Calculated properties

Compound, Symmetry, Case, Theory, Remark, Result, lab value
Rb2SrHfO4, P2/c, -, r2SCAN+rVV10, -, G 47 GPa; Young's modulus E 118 GPa, -
ScZr₂N₂Te, #194, -, r²SCAN, -, formation enthalpy -1.5 eV atom⁻¹, -
V₃WRe₄OsAl (107) surface, #139, -, r²SCAN, -, surface energy σ 3.6 J/m², -
Ca2Hf7O16, P-31c, -, r²SCAN, -, atomic volume 12 A^3/atom, Ca2Hf7O16 (R-3): volume 12.21 Å³/atom (diffraction)
Sn5O6, P-1, -, r²SCAN, -, bulk modulus K 29 GPa, -
LaCo₂Al₉, #36, -, r²SCAN, -, G 62 GPa; Young's modulus E 154 GPa, -
Ba₄Zn₂O (001) surface, #123, -, r²SCAN, "on the BaO side of (001), N next to Ba, H to Ba and O", r²SCAN barrier height ΔE‡ for dissociating adsorbed NH₃ 0.26 eV; r2SCAN transition-state energy for NH₃ dissociation -0.31 eV, -
Zr₅Ge₂Bi₂, #64, -, r²SCAN, -, bulk modulus K 105 GPa, -
La2RuPdGe2, P-4m2, -, r²SCAN, -, calculated density 7.89 g/cm^3; cohesive energy per atom 5.11 eV atom⁻¹; N(EF) 0.468 per eV per atom, -
Cs₂MgTe₂, #115, -, r2SCAN+rVV10, -, calculated density 4.45 g/cm^3; E_compound − E_competing phases 144 meV per atom; cohesive energy per atom 2.82 eV atom⁻¹, -
Pt₂B (010) surface, #63, -, r2SCAN+rVV10, -, surface energy σ 1.8 J/m², -
Li2MgSnSe4, I-4, -, r2SCAN+rVV10, -, G 14 GPa; Young's modulus E 37 GPa, -
Co2NiGa3, P-3m1, interstitial H, r²SCAN, -, E_bind (single H interstitial) -0.96 eV; volume change on inserting one H atom 4.2 Å3; total magnetic moment of the cell with one extra H atom relative to the pristine cell 0.28 Bohr magnetons, -
spinel Li₂ZnTi₃O₈, -, -, GGA-PBEsol, -, atomic volume 10 A^3/atom, -
MgTiGa₂B₃, #166, -, r²SCAN, -, formation enthalpy -0.5 eV atom⁻¹, -
Ba₂CdSeO₆, #225, -, HSE, -, calculated band-gap energy 1.8 eV, -